Computed values

compound  space group  system  theory  remark  result  observed
SnGeC8  R3m  -  GFN1-xTB (tight binding)  -  single-crystal elastic constant C33 526.0 GPa; single-crystal elastic constant C44 58.66 GPa; isotropic Poisson ratio (VRH) 0.318; longitudinal acoustic velocity (polycrystalline average) 8.747 km s⁻¹; transverse acoustic velocity v$_T$ in polycrystalline form 4.517 km s⁻¹; Debye temperature from elastic constants 741.5 K  -
ordered W$_{0.75}$Mo$_{0.25}$SSe  P3m1  -1.2% strain applied along the [1$\bar{1}$00] axis  PBE+D3(BJ)  -  orientationally averaged effective hole mass (harmonic average) 0.864 m_e; E$_{strained}$ − E$_{unstrained}$ 1.882 meV/atom; uniaxial stress (+ tensile, − compressive) -2.637 GPa  -
O3-NaRhO$_2$  -  under biaxial strain of +0.75% in the (0001) plane  PBE  -  mean atomic volume 11.3 Å³/atom  unstrained NaRhO2 (R-3m): volume 10.75 Å³/atom (diffraction)
Fe$_2$Co$_2$Ni  R3m  -  LDA  -  N(E) within ~0.2 eV of E$_F$ 1.265 states/eV per atom; spin polarization near the Fermi level -24.32 %; largest local magnetic moment (spin contribution) 2.288 Bohr magnetons  -
TiSn$_3$Se$_8$  C2/m  under biaxial strain of +2% in the (100) plane  PBE+D3(BJ)  -  N(E) within ~0.4 eV of E$_F$ 0.299 states/eV per atom; E$_{strained}$ − E$_{unstrained}$ 6.018 meV/atom; mean in-plane normal stress in the tension-positive convention 2.018 GPa  -
LaBi$_2$FeO$_6$  R3  at 10 GPa  LAK  -  total magnetic moment per atom 0.50 μB/atom  -
CdMnSe$_2$  Pm  +3% (100) biaxial strain, out-of-plane dimension fixed  LDA  -  electron effective mass 0.12 m_e  -
Sb$_2$B$_3$N$_5$  R3m  -1% strain applied along the [0001] axis  PBEsol  -  length of lattice vector a 2.839 Å; unit-cell parameter c 40.21 Å; density 6.138 g/cc; average distance from each atom to its closest neighbor 1.719 Å; shortest B–neighbor distance in the first coordination shell 1.494 Å; first-shell B bond distance (max.) 1.715 Å  -
LaYGa$_2$O$_6$  R32  -  SCAN  doubtful: it includes the strain energy of another functional's geometry  E$_{form}$ -3.00 eV per atom  -
SrCaRh$_3$O$_8$  R3m  -  PBEsol  -  mean atomic volume 13.0 Å³/atom  -
ordered Na$_{0.5}$Li$_{0.5}$BO$_2$  I$\bar{4}$  -3.6% strain applied along the [110] axis  PBE+D3(BJ)  doubtful  orientationally averaged effective hole mass (harmonic average) 3.999 m_e  -
RuCu$_3$  P4/mmm  [110], [001] shear strain component = +4.5%  PBE  -  N(E) within ~0.2 eV of E$_F$ 0.801 states/eV per atom; avg. Fermi velocity v$_F$ 4.206 10⁵ m/s  -
ScYN$_2$  C2/m  -  PET-OMat-S (machine-learned potential)  -  bulk modulus B$_0$ 168 GPa  -
L12 PdPt$_3$  -  -  PBEsol  -  isotropic Poisson ratio (VRH) 0.378; longitudinal acoustic velocity (polycrystalline average) 4.349 km s⁻¹; transverse acoustic velocity v$_T$ in polycrystalline form 1.930 km s⁻¹; Debye temperature from elastic constants 263.7 K  -
SnGeO4  I-4m2  +1.2% uniaxial strain along [001]  rigid-ion Morse (force field)  -  mean atomic volume 11.8 Å³/atom  -
EuPd2Sn2  P4/nmm  -  PBEsol  -  total magnetic moment per atom 1.38 μB/atom  -